Calculated properties

compound, symmetry, system, theory, remark, volume [Å³/atom], experiment
monoclinic PS2, "C2, no. 5", -, HSE06+D3(BJ), -, 21.6, -
tetragonal Li2BaTiO4, "I-42m, no. 121", -, r²SCAN, -, 13.3, -
SiGeS2Se2, P-3m1, -, vdW-DF2, -, 23.3, -
tetragonal YAuP2, "I-4m2, no. 119", -, SevenNet-0 (machine-learned potential), -, 20.1, -
orthorhombic Ga2AlN2P, "Imm2, no. 44", -, r²SCAN, -, 13.7, -
SO3, P6322, -, GGA-PBEsol, -, 7.4, SO3 (Pna21): volume 14.34 Å³/atom (diffraction)
triclinic GaB4As3PSb, "P1, no. 1", under uniaxial strain of -0.8% in the [100] direction, GGA-PBEsol, -, 15.4, -
orthorhombic ZrTa3Zn2, "Fmm2, no. 42", -, HSE06, -, 17.4, -
C, R-3m, -, GFN1-xTB (tight binding), -, 8.6, "C (Fd-3m): volume 5.67 Å³/atom (293 K, diffraction)"
tetragonal SrZrPd2, "P4/mmm, no. 123", -0.5% (001) biaxial strain, r²SCAN, "doubtful: the k-mesh, or the interpolation on it, may be too coarse", 22.0, -
tetragonal Ti3Au, "I4/mmm, no. 139", -, EAM (force field), doubtful: it relaxed to a cell whose proportions differ from the given one's by over 8%, 18.1, Ti3Au (Pm-3m): volume 17.83 Å³/atom (diffraction)
tetragonal MgNaAgSnS4, "I-4, no. 82", -, GGA-PBEsol, -, 24.4, -